Simulation summary

compound; space group; system; measured; functional; remark; result
AlNaTe2; I4/mcm; -; -; r2SCAN meta-GGA; -; "average high-frequency dielectric constant 6.437; mean long-wavelength refractive index 2.537"
CdZn3Be2Se2Te4; C2; +1% uniaxial strain parallel to [100]; -; PBEsol0; -; calculated smallest valence-to-conduction band gap at the same k-point 2.655 eV
GeSSe; Cc; -; -; DFT (PBEsol); -; CBM effective mass 0.71 m₀
BaSr3H4N4; Imm2; -; -; DD-RSH-CAM; -; calculated band-gap energy 3.24 eV
PbSi5; C2/m; (001) plane strained biaxially by +2.4%; -; r2SCAN meta-GGA; -; "cell parameter a 18.04 Å; length of lattice vector b 4.093 Å; c 7.936 Å; density 4.052 g/cc; mean nearest-neighbour distance 2.413 Å; distance from lead to the closest atom in its first coordination shell 2.651 Å"
hcp aluminium; -; under +3.6% shear between [1-100] and [0001]; -; r2SCAN meta-GGA; doubtful; strain-induced change in total energy 2.636 meV/atom
CrTaC; P3m1; (11-20) plane strained biaxially by +0.75%; -; PET-OMat-S (machine-learned potential); -; lowest ω_opt(Γ) (< 0 if imaginary) 163.1 cm-1
beta-carborundum; -; (111) plane strained biaxially by +3%; unstrained SiC (F-43m): volume 10.35 Å³/atom (diffraction); PET-OMat-S (machine-learned potential); -; average volume per atom 11.1 Å^3/atom
W2VNbZr2; C2/m; -; -; DFT (PBEsol); -; "density of electronic states g(E) within roughly 0.4 eV on either side of the Fermi level 1.114 states/eV per atom; highest Γ-point phonon frequency of the simulation cell 316.2 cm-1; mixing enthalpy with respect to Imma ZrNbW and Imma ZrVW 6.3 meV/atom"
CdAuLaGe2; I-4m2; -; -; r²SCAN+D3(BJ)-ATM; -; E_form -0.55 eV atom⁻¹
strontium monoselenide; P6_3/mmc; -; -; DFT (PBEsol); -; "elastic stiffness coefficient c33 101.0 GPa; elastic stiffness coefficient c44 28.92 GPa; ν_VRH 0.250; polycrystalline longitudinal elastic wave velocity vl 4.176 km s⁻¹; shear sound speed (polycrystalline) 2.411 km s⁻¹; Debye temperature from elastic wave velocities 256.1 K"
CuPt-ordered AlInP2; -; +1% uniaxial strain parallel to [0001]; Al0.5In0.5P (alloy, F-43m): smallest direct gap 2.69 eV (film, 5 K); HSE06 hybrid DFT; -; calculated smallest valence-to-conduction band gap at the same k-point 2.334 eV
AlPt2Ge; Pmc2_1; -; -; DFT-LDA; -; density of electronic states g(E) within roughly 0.4 eV on either side of the Fermi level 0.253 states/eV per atom
Sn3CdPb2S6; C2/m; -; -; vdW-DF3-opt2; doubtful: it includes the strain energy of another functional's geometry; E_form -0.60 eV atom⁻¹
Y6N3S2O; C2/m; -; -; DFT (PBEsol); -; lowest ω_opt(Γ) (< 0 if imaginary) 117.8 cm-1
Mo2HfTaP4; Amm2; keeping the TaNbMo2P4 lattice; -; DFT (PBEsol); -; density of electronic states g(E) within roughly 0.2 eV on either side of the Fermi level 0.289 states/eV per atom
Pb3BaS4; Cmmm; +1.6% uniaxial strain parallel to [010]; -; HSE06 hybrid DFT; -; calculated band-gap energy 1.42 eV
Sn2MgS2Se; Immm; keeping the MgPb2S2Se lattice; -; r2SCAN meta-GGA; -; calculated band-gap energy 0.37 eV
Ti3InO; Pm-3m; -; -; HSE06 hybrid DFT; -; magnetization M 0.72 Bohr magnetons per atom
Mg3ZnCd; Imm2; at 1.5 GPa; -; HSEsol; -; density of electronic states g(E) within roughly 0.2 eV on either side of the Fermi level 0.252 states/eV per atom
SnHf2Sb3; P-4m2; -; -; r²SCAN+SOC; -; density of electronic states g(E) within roughly 0.2 eV on either side of the Fermi level 0.323 states/eV per atom
Pb3S2Te; P-3m1; -; -; DFT (PBEsol); -; average volume per atom 28.1 Å^3/atom
Ga2In4As3PSb2; P1; -; -; DFT (PBEsol); -; bulk modulus B0 55 GPa
Zr3BN; R-3; -; -; BLYP; -; density of electronic states g(E) within roughly 0.2 eV on either side of the Fermi level 0.742 states/eV per atom